Calculated properties

- tetragonal TiRu3 (space group I4/mmm, no. 139), on the lattice of TiAl3: revPBE DOS within ~0.2 eV of E_F 1.338 states/eV per atom, Fermi velocity averaged over the Fermi surface 3.003 10⁵ m/s
- 1T-SnS2: DFT (LDA) cell volume per atom 22 Å3/atom
- wurtzite AlN (space group P63mc), +1.5% biaxial strain in the (0001) plane: DFT-PBEsol elastic constant C13 102.3 GPa, elastic constant C33 313.4 GPa, elastic constant C44 116.2 GPa, strain energy 6.335 meV atom⁻¹, avg. in-plane stress (+ = tension) 6.380 GPa, Hill-averaged Poisson ratio 0.238; vs lab value: unstrained AlN (P63mc): Poisson's ratio 0.25 (ceramic, 298 K); unstrained AlN (hexagonal, P63mc): C44 118 GPa (single crystal, 298 K); unstrained AlN (wurtzite, P63mc): C13 100 GPa (300 K), C33 395 GPa
- beta-Sn (space group I41/amd), -2.4% biaxial strain in the (001) plane, other dimensions held: PET-OMAD-S (machine-learned potential) lowest optical phonon frequency at Γ (imaginary shown as negative) 46.04 cm^-1
- tetragonal InAl2N3 (space group I-4m2, no. 119): DFT-PBEsol CBM effective mass 0.21 m0
- NaCl-type SrO, at 3 GPa: DFT-PBEsol (remark: without LO-TO splitting) highest Γ-point phonon frequency 224 cm^-1; vs lab value: SrO (Fm-3m) at ambient pressure: highest zone-centre phonon 227 cm⁻¹ (infrared dielectric response)
- tetragonal NbP (space group I4_1md, no. 109), at 6 GPa: DFT-PBEsol lattice parameter a 3.296 Å, c 11.12 Å, mass density 6.811 g/cm^3, mean nearest-neighbour distance 2.494 Å, shortest P–X distance (X in the first shell) 2.494 Å, maximum first-shell bond length around phosphorus 2.501 Å; vs lab value: NbP (tetragonal, I41md) at ambient pressure: density 6.5 g/cm³ (298 K); NbP (β, NbAs type, I41md) at ambient pressure: a = 3.334, c = 11.378 Å
- YGa2 (space group P6/mmm): PET-OMAD-S (machine-learned potential) (remark: without LO-TO splitting) highest Γ-point phonon frequency 275 cm^-1
- hexagonal TiTaAg2 (space group P-6m2, no. 187): DFT-PBEsol cell volume per atom 17 Å3/atom
- tetragonal InGaSb2N4 (space group I-4, no. 82): PET-OMAD-S (machine-learned potential) formation enthalpy 0.4 eV per atom
- TiTaC (space group R3m): DFT-PBEsol lowest optical phonon frequency at Γ (imaginary shown as negative) 204.5 cm^-1
- low cristobalite (SiO2): DFT-PBEsol elastic constant C13 -7.07 GPa, elastic constant C33 45.31 GPa, elastic constant C44 71.06 GPa, Hill-averaged Poisson ratio -0.230, longitudinal sound speed in the polycrystalline material 5.485 km/s, transverse sound velocity v_t of the polycrystalline aggregate 4.225 km/s; vs lab value: C13 -4.4 GPa (Brillouin scattering), C33 42.4 GPa (Brillouin scattering), C44 67.2 GPa (single crystal, Brillouin scattering), Poisson's ratio -0.169 (alpha cristobalite); SiO2 (amorphous): longitudinal speed of sound 5.93 km/s, transverse speed of sound 3764 m/s (293 K, fused silica)
- trigonal ordered Hg0.5Zn0.5Se (space group P3m1, no. 156): DFT-PBEsol lowest optical phonon frequency at Γ (imaginary shown as negative) 28.98 cm^-1
- AgCuSb2 (space group P-3m1): DFT-PBEsol ρ_0λ within the basal plane 9.390 10⁻¹⁶ Ω m²
- Zn4SeO3 (space group P-43m): PET-OMAD-S (machine-learned potential) E_mix (ref. ZnSe and ZnO, both F-43m) 124.6 meV atom⁻¹
- trigonal GaBP2 (space group P3m1, no. 156), at 3 GPa: HSE06@PBE calculated band gap 0.9 eV